{"formula": "NiAs-type nickel monotelluride", "case": "-1% (0001) biaxial strain", "experiment": "unstrained NiTe (P63/mmc): volume 18.15 Å³/atom (diffraction)", "xc": "PW91", "volume per atom [A^3/atom]": 18}
{"formula": "InAlNSb", "sg": "Pm", "case": "-0.8% biaxial strain in the (001) plane", "xc": "PBE+D3(BJ)", "mean density of states in a window of roughly ±0.2 eV centred on EF [states/eV per atom]": 0.309, "E_strained − E_unstrained [meV atom⁻¹]": 1.014, "average of the two in-plane principal stresses (tension taken as positive) [GPa]": -0.506}
{"formula": "Ni6In2BiSb", "sg": "Pmm2", "case": "-0.5% biaxial strain in the (100) plane", "xc": "DFT (PBEsol)", "volume per atom [A^3/atom]": 16}
{"formula": "AgTaO3 (silver tantalate)", "sg": "R-3c", "case": "+1.5% uniaxial deformation along [0001], cell otherwise fixed", "xc": "DFT (PBEsol)", "mean nearest-neighbour (NN) spacing [Å]": 2.075, "smallest first-neighbour distance of tantalum [Å]": 2.000, "longest Ta bond length in the first coordination shell [Å]": 2.000}